Simulation summary

We ran LDA on Co2B [C2/m] and found that its total magnetic moment per atom is 0.54 μB per atom. Measurements on Co2B (I4/mcm) find a saturation moment per atom of 0.507 μB (printed per 3d atom). We ran SOGGA11 on rhombohedral Gd₆TeO₁₂ [R3̄] and found that its total magnetic moment per atom is 2.21 μB per atom. When TiAl3-type VPt₃ (-0.75% strain applied along the [110] axis) is calculated with r²SCAN, the total magnetic moment per atom is 0.26 μB per atom. In experiments on unstrained VPt3 (I4/mmm), the saturation moment per atom is 0.025 μB (4.2 K, high-field magnetization to 150 kOe). We ran BEEF-vdW on rhombohedral VSe₂ [R3m] and found that its total magnetic moment per atom is 0.33 μB per atom. We ran LDA on orthorhombic Ru₂Rh₂Co [Immm] and found that its total magnetic moment per atom is 0.13 μB per atom. When L12 MnPt₃ (+1.6% biaxial (110) strain at constant perpendicular cell length) is calculated with PBEsol+SOC, the total magnetic moment per atom is 1.05 μB per atom. In experiments on unstrained MnPt3 (Pm-3m), the saturation moment per atom is 1.01 μB. We ran GGA-PBEsol on tetragonal Mn₃RuSn₈ [P422] and found that its total magnetic moment per atom is 0.57 μB per atom. We ran r²SCAN on V6ZnAu [Pm-3] and found that its total magnetic moment per atom is 0.41 μB per atom. We ran r²SCAN on CoTi [P4/mmm] (on the lattice of CoMn) (remark: doubtful) and found that its total magnetic moment per atom is 0.54 μB per atom. We ran AM05 on trigonal VSSe [P3m1] (keeping the HfSSe lattice) and found that its total magnetic moment per atom is 0.33 μB per atom. We ran r2SCAN+D3(BJ) on orthorhombic TaWV₂S₈ [Pmm2] ((010)-plane biaxial strain: +2.4%) and found that its total magnetic moment per atom is 0.21 μB per atom. When hexagonal Fe₃GaZn₂ [P6/mmm] is calculated with LDA (remark: not the ground state), the total magnetic moment per atom is 0.00 μB per atom. We ran HSE06 on cubic TiCu₃ [Pm3̄m] (keeping the TiPd₃ lattice) and found that its total magnetic moment per atom is 0.62 μB per atom. When rhombohedral GdAuSTe [R3̄m] is calculated with r2SCAN+D3(BJ), the total magnetic moment per atom is 1.75 μB per atom. When tetragonal TiMnRu₂ [P4/mmm] is calculated with HSE06, the total magnetic moment per atom is 0.85 μB per atom. When trigonal Fe₃Al₂Si [P3̄m1] is calculated with WC, the total magnetic moment per atom is 0.16 μB per atom. We ran HSE06 on Heusler TiCo₂Si and found that its total magnetic moment per atom is 0.50 μB per atom. Experiment gives it a saturation moment per atom of 0.49 μB (L2_1). When Rb2MnI4 [I4/mmm] (-1.5% biaxial strain in the (001) plane) is calculated with M06-SX, the total magnetic moment per atom is 0.00 μB per atom. When tetragonal Fe₄Al₃ [I4/mmm] is calculated with r²SCAN, the total magnetic moment per atom is 1.33 μB per atom. When tetragonal NaTbO₂ [I4₁/amd] is calculated with HISS, the total magnetic moment per atom is 1.50 μB per atom. When GdTaSbO [P4/nmm] is calculated with GGA-PBEsol, the total magnetic moment per atom is 1.73 μB per atom. When hexagonal Co₃N [P6̄m2] is calculated with v2-sregTM, the total magnetic moment per atom is 0.92 μB per atom. We ran mTASK on trigonal HgMn₃Se₃Te [P3m1] (remark: not the ground state) and found that its total magnetic moment per atom is 1.88 μB per atom. When Co4Ga3Ge [P4/mmm] (-0.5% uniaxial strain along [110]) is calculated with r²SCAN, the total magnetic moment per atom is 0.30 μB per atom. We ran HSE06 on cubic MnFe₂Sn [Fm3̄m] (remark: not the ground state) and found that its total magnetic moment per atom is 2.48 μB per atom. Experimentally, MnFe2Sn (P63/mmc) has a saturation moment per atom of 1.468 μB (polycrystal, 10 K). We ran optB88-vdW+U+SOC on K2MnCl5Br [I4mm] and found that its total magnetic moment per atom is 0.33 μB per atom. We ran GGA-PBEsol on orthorhombic LiFeF₄ [Cmmm] (-0.8% strain applied along the [100] axis) and found that its total magnetic moment per atom is 0.00 μB per atom. We ran HSE06 on rhombohedral Cd₃MnSe₄ [R3m] (remark: not the ground state) and found that its total magnetic moment per atom is 0.62 μB per atom. We ran PBEsol+SOC on cubic MnFeNiGa [F4̄3m] (under 10 GPa pressure) and found that its total magnetic moment per atom is 1.00 μB per atom. In experiments on MnFeNiGa (F-43m) at ambient pressure, the saturation moment per atom is 0.8625 μB (5 K, SQUID magnetometry). When trigonal Co₃Ag₂Cu₃ [P3m1] is calculated with HSE06, the total magnetic moment per atom is 0.74 μB per atom. We ran r²SCAN on trigonal AgScMnCl₆ [P312] (keeping the KScMnCl₆ lattice) and found that its total magnetic moment per atom is 0.56 μB per atom. We ran PBEsol+SOC on rhombohedral PbSc₂RuO₆ [R3] and found that its total magnetic moment per atom is 0.20 μB per atom.